{"formula": "BaSrRu2O6", "sg": "Pmma", "case": "Pmma order with 67% unlike pairs", "xc": "r2SCAN", "remark": "doubtful", "density of states N(E) averaged over approximately EF ± 0.4 eV [states/eV per atom]": 0.811}
{"formula": "MgZn2-type ZrOs₂", "xc": "PBEsol", "density of states N(E) averaged over approximately EF ± 0.4 eV [states/eV per atom]": 0.892}
{"formula": "trigonal HfZrS₃Se", "sg": "P3m1, no. 156", "case": "uniaxially strained by -1% along [0001]", "xc": "MACE-MPA-0+D3(BJ) (machine-learned potential)", "mean atomic volume [Å^3/atom]": 22.2}
{"formula": "rutile nickel fluoride", "sg": "P4₂/mnm, no. 136", "expt.": "band gap = 9.0 eV", "xc": "HSE03", "calculated energy gap [eV]": 5.60}
{"formula": "trigonal ZrSnO₄", "sg": "P3̄m1, no. 164", "case": "+1.5% equibiaxial strain in (0001), other strain components zero", "xc": "PBE+D3(BJ)", "calculated energy gap [eV]": 1.93}
{"formula": "tetragonal TaMoN", "sg": "P4/nmm, no. 129", "case": "uniaxially strained by +1.6% along [100]", "xc": "PET-MAD-S 1.6 (machine-learned potential)", "E(ε) − E(0) [meV atom⁻¹]": 3.105, "σ_uniaxial (tensile > 0) [GPa]": 5.047}
{"formula": "w-indium nitride", "expt.": "volume = 15.39 Å³/atom (diffraction)", "xc": "r2SCAN", "mean atomic volume [Å^3/atom]": 15.6}
{"formula": "TiO2", "sg": "P42/mnm", "case": "on the lattice of SnO2", "expt.": "unstrained TiO2 (P42/mnm): C33 = 480 GPa, C44 = 124 GPa; unstrained TiO2 (rutile, P42/mnm): Poisson's ratio = 0.29 (isotropic polycrystalline average), longitudinal speed of sound = 9.21 km/s (isotropic polycrystalline average), transverse speed of sound = 5400 m/s (average value), Debye temperature = 760 K", "xc": "PBE", "elastic constant C33 [GPa]": 222.3, "elastic constant C44 [GPa]": 75.68, "Hill-averaged Poisson ratio": 0.158, "polycrystalline longitudinal sound velocity [km/s]": 6.792, "polycrystalline shear wave velocity [km/s]": 4.329, "Debye characteristic temperature from elastic data [K]": 608.5}
{"formula": "monoclinic MnCoOS", "sg": "Cm, no. 8", "xc": "HSEsol", "largest on-site spin moment [μB]": 4.429}
{"formula": "orthorhombic CePtSi₂", "sg": "Cmcm, no. 63", "case": "(100) biaxial strain, ε = +0.5%", "expt.": "unstrained CePtSi2 (Cmcm): volume = 18.99 Å³/atom (diffraction)", "xc": "PBE", "mean atomic volume [Å^3/atom]": 19.1}
{"formula": "trigonal PbSi₅C₆", "sg": "P3m1, no. 156", "xc": "GW (G₀W₀@PBEsol)", "calculated energy gap [eV]": 0.88}
{"formula": "GaSb", "sg": "Fm-3m", "xc": "PBE+D3(BJ)", "mean atomic volume [Å^3/atom]": 23.6}
{"formula": "monoclinic MoSTe", "sg": "Cm, no. 8", "case": "uniaxially strained by +4.5% along [001]", "xc": "PBE0@PBE", "calculated minimum direct band gap [eV]": 1.952}
{"formula": "orthorhombic CSi₃", "sg": "Fmm2, no. 42", "xc": "GFN1-xTB (tight binding)", "mean atomic volume [Å^3/atom]": 16.7}
{"formula": "trigonal Al₂PSb", "sg": "P3m1, no. 156", "xc": "HSEsol", "calculated minimum direct band gap [eV]": 0.816}
{"formula": "tetragonal CaCdHg₆S₈", "sg": "P4̄2m, no. 111", "case": "2 GPa", "xc": "PBEsol", "hole eff. mass (directional harmonic avg.) [m0]": 0.172}
{"formula": "orthorhombic Ni₃Cu₃Sn₂", "sg": "Amm2, no. 38", "xc": "PW91", "density of states N(E) averaged over approximately EF ± 0.2 eV [states/eV per atom]": 0.522}
{"formula": "monoclinic GeSi₂N₄", "sg": "P2₁/m, no. 11", "case": "10 GPa", "xc": "GFN1-xTB (tight binding)", "calculated energy gap [eV]": 4.33}
{"formula": "rhombohedral In₅PAs₂Sb₂", "sg": "R3m, no. 160", "xc": "PBE", "E_f [eV atom⁻¹]": -0.16}
{"formula": "tetragonal Ba₃SnTi₂O₉", "sg": "P4/mmm, no. 123", "case": "4 GPa", "xc": "MACE-MPA-0 (machine-learned potential)", "mean atomic volume [Å^3/atom]": 13.3}
{"formula": "rhombohedral SnGe₃", "sg": "R3m, no. 160", "case": "(0001) biaxial strain, ε = -1%", "xc": "vdW-DF-C09", "remark": "doubtful: the k-mesh, or the interpolation on it, may be too coarse", "density of states N(E) averaged over approximately EF ± 0.2 eV [states/eV per atom]": 0.053}
{"formula": "orthorhombic Ge₂SiC", "sg": "Pmm2, no. 25", "case": "7.5 GPa", "xc": "rSCAN", "density of states N(E) averaged over approximately EF ± 0.4 eV [states/eV per atom]": 0.114}
{"formula": "In2PAs", "sg": "P3m1", "xc": "PBE", "cell length a [Å]": 4.285, "c-axis lattice parameter [Å]": 7.044, "volumetric mass density [g/cm3]": 4.976, "average nearest-neighbour interatomic distance [Å]": 2.609}
{"formula": "orthorhombic Sn₃SiO₈", "sg": "Pmmm, no. 47", "xc": "PBEsol", "hole eff. mass (directional harmonic avg.) [m0]": 1.755}